Within PBEsol, Sc$_{4}$In$_{3}$N$_{7}$ [R3m, #160] (ε_[0001] = -1.5%, uniaxial) is found to have a lowest Γ-point phonon frequency excluding acoustic modes (imaginary reported as negative) of 68.48 cm-1, a mean electronic dielectric constant ε$_{∞}$ of 9.790 and a zero-frequency electronic refractive index (directional average) of 3.129. Within PBEsol, NiCuGa2 [I-4m2] is found to have a lowest Γ-point phonon frequency excluding acoustic modes (imaginary reported as negative) of 129.7 cm-1. Within r2SCAN, HfSnGe2O8 [Cmmm] is found to have a lowest Γ-point phonon frequency excluding acoustic modes (imaginary reported as negative) of 91.52 cm-1. LiBiTe$_{2}$ [R$\bar{3}$m, #166] was studied in PBEsol, where its lowest Γ-point phonon frequency excluding acoustic modes (imaginary reported as negative) equals 64.00 cm-1. Mo$_{2}$S$_{2}$SeTe [P3m1, #156] was studied in rVV10, where its lowest Γ-point phonon frequency excluding acoustic modes (imaginary reported as negative) equals 26.95 cm-1. Within HSE06, Mn$_{2}$FeAl [P4/mmm, #123] (remark: doubtful: it relaxed to a cell whose proportions differ from the given one's by over 8%) is found to have a lowest Γ-point phonon frequency excluding acoustic modes (imaginary reported as negative) of 191.2 cm-1. Within HSE06+D3, S (sulfur) [Cmme, #67] (at p = 1.5 GPa) is found to have a lowest Γ-point phonon frequency excluding acoustic modes (imaginary reported as negative) of 67.94 cm-1. LiIrTe$_{2}$ [P$\bar{3}$m1, #164] ([11$\bar{2}$0]–[1$\bar{1}$00] shear strain: +2.25%) was studied in PBEsol, where its lowest Γ-point phonon frequency excluding acoustic modes (imaginary reported as negative) equals 145.5 cm-1. Within PET-MAD-S 1.6 (machine-learned potential), BaMgAg$_{2}$Al$_{2}$ [P$\bar{3}$m1, #164] is found to have a lowest Γ-point phonon frequency excluding acoustic modes (imaginary reported as negative) of 60.74 cm-1. Ruddlesden–Popper Sr$_{4}$Ti$_{3}$O$_{10}$ (biaxially strained by +1% in the (001) plane) was studied in r2SCAN, where its lowest Γ-point phonon frequency excluding acoustic modes (imaginary reported as negative) equals -108.1 cm-1, its mean electronic dielectric constant ε$_{∞}$ equals 5.090, its zero-frequency electronic refractive index (directional average) equals 2.256 and its n$_{e}$ − n$_{o}$ equals -0.028. When unstrained Sr4Ti3O10 (I4/mmm) is measured, the electronic permittivity is 4.7 (powder, infrared reflectivity fit). Ti$_{2}$NbPd [Fm$\bar{3}$m, #225] was studied in PBEsol, where its lowest Γ-point phonon frequency excluding acoustic modes (imaginary reported as negative) equals 184.8 cm-1 and its mean free path l$_{e}$ of conduction electrons at room temperature equals 3.002 nm. Within EAM (force field), Cu$_{2}$NiPt [P4/mmm, #123] is found to have a lowest Γ-point phonon frequency excluding acoustic modes (imaginary reported as negative) of 144.9 cm-1. Within PET-OMat-S (machine-learned potential), V$_{2}$MoCr [F$\bar{4}$3m, #216] (biaxially strained by +1.5% in the (001) plane) is found to have a lowest Γ-point phonon frequency excluding acoustic modes (imaginary reported as negative) of 221.0 cm-1. Within PBEsol, TlLa2MgN [P4/mmm, No. 123] is found to have a lowest Γ-point phonon frequency excluding acoustic modes (imaginary reported as negative) of 53.50 cm-1. Within r2SCAN, RhGaS [Pmn21] (-2% uniaxial strain along [010]) is found to have a lowest Γ-point phonon frequency excluding acoustic modes (imaginary reported as negative) of 88.05 cm-1. In$_{4}$AsSb$_{3}$ [R3m, #160] (in the In$_{4}$PSb$_{3}$ lattice) was studied in r2SCAN, where its lowest Γ-point phonon frequency excluding acoustic modes (imaginary reported as negative) equals 28.91 cm-1. CsKPdC$_{2}$ [P3m1, #156] (in the RbKPdC$_{2}$ lattice) was studied in HSE06, where its lowest Γ-point phonon frequency excluding acoustic modes (imaginary reported as negative) equals 40.44 cm-1. In4GeSb2Te [I-42m] was studied in r2SCAN, where its lowest Γ-point phonon frequency excluding acoustic modes (imaginary reported as negative) equals 40.81 cm-1. Zr$_{3}$Ti$_{3}$Ge$_{2}$As [P$\bar{6}$2m, #189] ((0001) biaxial strain, ε$_{∥}$ = +2%, ε$_{⊥}$ = 0) was studied in PBEsol, where its lowest Γ-point phonon frequency excluding acoustic modes (imaginary reported as negative) equals 131.4 cm-1. SrAgSi$_{3}$ [I4mm, #107] ((110) biaxial strain, ε$_{∥}$ = +2.4%, ε$_{⊥}$ = 0) was studied in HSE06, where its lowest Γ-point phonon frequency excluding acoustic modes (imaginary reported as negative) equals 90.70 cm-1. Within PBEsol, AgCuSn2 [P4/mmm] is found to have a lowest Γ-point phonon frequency excluding acoustic modes (imaginary reported as negative) of 29.04 cm-1. Fr$_{2}$CaZnI$_{6}$ [P$\bar{3}$m1, #164] was studied in r2SCAN, where its lowest Γ-point phonon frequency excluding acoustic modes (imaginary reported as negative) equals 21.27 cm-1, its mean electronic dielectric constant ε$_{∞}$ equals 3.592, its zero-frequency electronic refractive index (directional average) equals 1.895 and its n$_{e}$ − n$_{o}$ equals 0.023. Within PBEsol, Be$_{3}$ZnTe$_{4}$ [P$\bar{4}$3m, #215] is found to have a lowest Γ-point phonon frequency excluding acoustic modes (imaginary reported as negative) of 75.45 cm-1. Sb6S3Se2Te4 [Cm] (at 1.5 GPa) was studied in PET-OMat-S+D3(BJ) (machine-learned potential), where its lowest Γ-point phonon frequency excluding acoustic modes (imaginary reported as negative) equals 43.59 cm-1.